First-principles data

ordered Al1.5Ga0.5O3 (No. 8), (010)-plane biaxial strain: -4.5%, cell clamped out of plane | r2SCAN meta-GGA | lowest Γ-point phonon frequency excluding acoustic modes (imaginary reported as negative) 168.5 cm-1
AlCo (P-6m2), on the lattice of TiCo | GGA-PBEsol | net magnetization 0.33 μB per atom
wurtzite BeO (No. 186) | GGA-PBE | computed min. direct gap 7.640 eV; vs observed: band gap = 10.6 eV (wurtzite)
Co3NiSi4 (No. 146), +2.4% axial strain along [0001] at fixed cross-section | GGA-PBE | computed band gap 0.00 eV
TiSiO4 (No. 65) | rigid-ion Morse (force field) | isotropic shear modulus μ (Hill approximation) 128.8 GPa | Hill Young's modulus EH 332.9 GPa | VRH Poisson's ratio 0.293 | polycrystalline P-wave velocity 10.31 km s⁻¹ | transverse sound velocity vt of the polycrystalline aggregate 5.581 km s⁻¹ | elastic Debye temperature θD 879.6 K
In2GaN3 (P-3m1), +2.25% biaxial strain in the (10-10) plane | PET-OMAD-S (machine-learned potential) | strain-induced change in total energy 11.00 meV per atom | ⟨σ∥⟩ (tension positive) 6.633 GPa
MnCoF4 (Cmmm), +0.8% uniaxial strain along [100] | LDA+U | maximum site-projected spin moment 4.537 μB
ordered Ga0.5Al0.5Sb (No. 160) | GGA-PBE | bulk elastic modulus 47 GPa
TiTa2NbO8 (Cmmm) | GGA-PBE | net magnetization 0.10 μB per atom
Hf2Ag (No. 139) | GGA-PBEsol | average DOS within approximately ±0.2 eV of the Fermi level 0.414 states/eV per atom | mean magnitude of the group velocity on the Fermi surface 4.620 10⁵ m/s | orientationally averaged unscreened plasma frequency 3.699 eV | in-plane Drude plasma frequency 3.676 eV | intraband plasma frequency ωp (E ∥ c) 3.745 eV | orientationally averaged ρλ figure of merit 19.02 10⁻¹⁶ Ω m²
BaSrCa2Ti4O12 (No. 139), biaxial ε∥ = +3%, (001) plane | GGA-PBE | computed band gap 1.71 eV
Si4Ge3C (P-43m), -1.5% uniaxial strain along [111] | GFN1-xTB (tight binding) | density of states at the Fermi level 0.103 states/eV per atom | strain-induced change in total energy 2.048 meV per atom | uniaxial stress (+ tensile, − compressive) -2.205 GPa